{"compound": "monoclinic Ti2SnS4Te2", "space_group": "Cm, No. 8", "method": "r2SCAN+D3(BJ)", "calculated electronic band gap [eV]": 0.00}
{"compound": "orthorhombic Na2LiBa3SbBi2", "space_group": "Amm2, No. 38", "method": "DD-RSH-CAM", "calculated electronic band gap [eV]": 1.11}
{"compound": "MgHfRhGa", "space_group": "F-43m", "method": "r²SCAN", "calculated electronic band gap [eV]": 0.00}
{"compound": "monoclinic WSTe", "space_group": "Pm, No. 6", "system": "two-dimensional (2D) nanosheet, 2 layers thick", "method": "sX-LDA", "calculated electronic band gap [eV]": 1.22}
{"compound": "hexagonal Ni2PTe2", "space_group": "P63/mmc, No. 194", "system": "two-dimensional (2D) nanosheet, 3 layers thick", "method": "rVV10", "calculated electronic band gap [eV]": 0.00}
{"compound": "tetragonal CaY2Au3", "space_group": "P4/mmm, No. 123", "method": "HSE06", "calculated electronic band gap [eV]": 0.00}
{"compound": "tetragonal EuFe2P2", "space_group": "I4/mmm, No. 139", "method": "HSEsol", "calculated electronic band gap [eV]": 0.00, "experiment": "band gap 0 eV (metallic, no gap)"}
{"compound": "triclinic CuZn2P2O8(001)", "space_group": "P-1, No. 2", "system": "12.3 Å slab", "method": "r²SCAN", "calculated electronic band gap [eV]": 1.63}
{"compound": "hexagonal Ta2NiAl3", "space_group": "P63/mmc, No. 194", "method": "TASK", "calculated electronic band gap [eV]": 0.00}
{"compound": "tetragonal BaSr4Ca(110)", "space_group": "P4/mmm, No. 123", "system": "13.3 Å slab", "method": "HSEsol", "calculated electronic band gap [eV]": 0.00}
{"compound": "tetragonal BaZnBiSb(100)", "space_group": "I4/mmm, No. 139", "system": "9.1 Å slab", "method": "HISS", "calculated electronic band gap [eV]": 0.00}
{"compound": "monoclinic Cs3Rb2I5", "space_group": "C2/m, No. 12", "method": "GW (G0W0@r2SCAN)", "calculated electronic band gap [eV]": 6.06}
{"compound": "hexagonal LaPdSi", "space_group": "P63/mmc, No. 194", "method": "MS-PBEl", "calculated electronic band gap [eV]": 0.00}
{"compound": "monoclinic La3Ag4Sn2Ge2(110)", "space_group": "C2/m, No. 12", "system": "12.9 Å slab", "method": "HSEsol", "calculated electronic band gap [eV]": 0.00}
{"compound": "monoclinic Sc3Ga4AlAs8", "space_group": "Pm, No. 6", "method": "GW (G0W0@r2SCAN)", "calculated electronic band gap [eV]": 1.53}
{"compound": "KNaH2", "space_group": "P4/mmm", "method": "HSE06@PBE", "calculated electronic band gap [eV]": 3.47}
{"compound": "trigonal InGaAsSb", "space_group": "P3m1, No. 156", "method": "HSE06", "calculated electronic band gap [eV]": 0.43}
{"compound": "trigonal LaNiO6I(11-20)", "space_group": "P312, No. 149", "system": "10.4 Å slab", "method": "HSE06", "calculated electronic band gap [eV]": 1.88}
{"compound": "vacancy-ordered double perovskite Cs2HfBr6(111)", "system": "12.4 Å slab", "method": "HSE06", "calculated electronic band gap [eV]": 4.60}
{"compound": "Na3Sr3Sb2Bi", "system": "slab model of the (10-10) surface, roughly 14 angstroms thick, using the ordered phase's crystallographic axes", "method": "HISS", "calculated electronic band gap [eV]": 1.01}
{"compound": "monoclinic HfZr4SSe9", "space_group": "Cm, No. 8", "method": "HSE06+D3(BJ)", "calculated electronic band gap [eV]": 1.01}
{"compound": "rhombohedral Cd4ZnS4Se", "space_group": "R3m, No. 160", "method": "sX-LDA", "calculated electronic band gap [eV]": 1.74}
{"compound": "orthorhombic Ca2AlSi(010)", "space_group": "Amm2, No. 38", "system": "6.6 Å slab", "method": "HSE06", "calculated electronic band gap [eV]": 0.00}
{"compound": "Hf3RhCu2", "system": "slab model of the (110) surface, ~9 Å slab cut parallel to the {110} planes of the cubic parent structure", "method": "HSE03", "calculated electronic band gap [eV]": 0.00}
{"compound": "monoclinic CaNi2In2(010)", "space_group": "C2/m, No. 12", "system": "7.9 Å slab", "method": "HSE06", "calculated electronic band gap [eV]": 0.00}
{"compound": "TaRu", "system": "(010) film, about 10 Å thick, with Co for the outermost Ru", "method": "HSE12s", "calculated electronic band gap [eV]": 0.00}
{"compound": "hexagonal TiRhAs(10-10)", "space_group": "P-62m, No. 189", "system": "5.6 Å slab", "method": "HSE06", "calculated electronic band gap [eV]": 0.00}
{"compound": "La2BiTe", "space_group": "R-3m", "system": "(11-20) surface, 4.6 Å film", "method": "HSE06", "calculated electronic band gap [eV]": 0.00}
{"compound": "monoclinic CdHgZn2Te4(010)", "space_group": "Cm, No. 8", "system": "6.6 Å slab", "method": "HSE12", "calculated electronic band gap [eV]": 2.69}
{"compound": "LaPtPdIn", "system": "slab model of the (10-10) surface, ca. 8 Å thick", "method": "HSE06", "calculated electronic band gap [eV]": 0.00}
{"compound": "Au6CuSn12", "space_group": "R-3", "system": "(11-20) surface, 12.1 Å film", "method": "r2SCAN+rVV10", "calculated electronic band gap [eV]": 0.00}
{"compound": "IrCo", "space_group": "P-3m1", "method": "PBEsol", "calculated electronic band gap [eV]": 0.00}